With Slack's formula on r2SCAN's elastic constants, we obtain for calcite LuBO3 (space group R-3c) a Slack-model lattice thermal conductivity κ_L at 300 K of 7.0 W/m·K.

Calculations on Sc6ReRu7Sn2 (space group R-3m) with r²SCAN (remark: the magnetic order is undecided) yield a magnetic moment per atom of 0.05 μ_B/atom.

Calculations on the (331) surface of Ni2NbAl (space group Fm-3m) (no spin) with r²SCAN yield a surface energy of 2.23 J/m^2.

With r²SCAN, we obtain for BaLaPd2O4 (space group P4/mmm) a ΔE_f of -2.07 eV atom⁻¹.

With r²SCAN, we obtain for ZnAl4As4S (space group R3m) a mass per unit volume of 3.76 g/cc, an E_hull (compound itself excluded from the hull) of 6 meV atom⁻¹ and an E_coh per atom of 3.72 eV atom⁻¹.

Calculations on SmMoO3 (space group R-3) with r2SCAN+U yield a mass per unit volume of 7.02 g/cc and an E_hull (compound itself excluded from the hull) of 136 meV atom⁻¹.

With vdW-DF-cx, we obtain for RhTe2 (space group C2/m) a volume per atom of 23.5 Å³ per atom. When RhTe2 (Pa-3) is measured, the volume is 22.27 Å³/atom (diffraction).

With r²SCAN, we obtain for ZnGaAlGeN4 (space group I-4) a ΔE_f of -0.73 eV atom⁻¹.

Calculations on Ca2YC6 (space group I4/mmm) with GGA-PBEsol yield a modulus of elasticity in shear of 33 GPa and an E-modulus of 88 GPa.

Calculations on sillimanite (Al2SiO5) (space group Pnma) with r²SCAN yield a volume per atom of 10.4 Å³ per atom. In the lab, it shows a volume of 10.37 Å³/atom (diffraction).

Calculations on TiTa3 (space group R3m) with anisotropic Eliashberg theory in PBEsol, with spin-orbit coupling yield an anisotropic Migdal–Eliashberg critical temperature T_c with spin–orbit coupling (SOC) of 9.8 K.

With r2SCAN+rVV10, we obtain for Ga2SeS (space group P2/m) a bulk elastic modulus of 31 GPa.